Calculated properties

Within MACE-MPA-0 (machine-learned potential), GeLa2Si [No. 26] is found to have a VRH shear modulus G of 37.59 GPa, an aggregate Young's modulus Y (VRH) of 93.07 GPa, a Poisson's ratio (Voigt–Reuss–Hill average) of 0.238, a polycrystalline longitudinal sound velocity of 4.250 km s⁻¹, a shear sound speed (polycrystalline) of 2.493 km s⁻¹ and a θD from elastic constants of 277.8 K.

Within AFQMC, zinc-blende OSr is found to have an atomization energy per atom of 4.964 eV per atom. Experiment gives OSr (cubic, Fm-3m) a cohesive energy of 5.2008 eV per atom (0 K).

Co2FeNi3Pt6 [No. 12] was studied in optB88-vdW, where its magnetization M equals 0.95 μ_B/atom.

Within r2SCAN+D3(BJ)-ATM, Cl4LiY [No. 12] (-1% uniaxial strain along [010]) is found to have a strain energy of 0.405 meV per atom and a σ_uniaxial (tensile > 0) of -0.519 GPa.

BeSTe2Zn2 [No. 44] was studied in DFT-PBEsol, where its highest zone-center phonon frequency of the computed cell equals 494.5 cm⁻¹.

Within DFT-PBEsol, ScGa2AlN4 [Cmmm] is found to have a θD from elastic constants of 793.2 K.

L12 Au3Li was studied in MACE-MPA-0 (machine-learned potential), where its average volume per atom equals 16.9 Å3/atom. Experimentally, it has a volume of 15.68 Å³/atom (diffraction).

As4Ga5Sb [No. 119] was studied in DFT-r2SCAN, where its ΔEf equals -0.39 eV per atom.

Within PET-OMat-S+D3(BJ) (machine-learned potential), Cl6CsPb2Rb [No. 31] is found to have an average volume per atom of 32.1 Å3/atom.

Within MACE-MPA-0 (machine-learned potential), In2STe2 [No. 109] is found to have a ΔEf of -0.36 eV per atom.

tetragonal AgInSe2 was studied in SOGGA, where its ΔEf equals -0.33 eV per atom. Experimentally, it has a formation enthalpy of -241.8 kJ/mol.

Cu4ScSn [No. 216] was studied in DFT (LDA), where its density of electronic states g(E) within roughly 0.4 eV on either side of the Fermi level equals 0.583 states/eV per atom.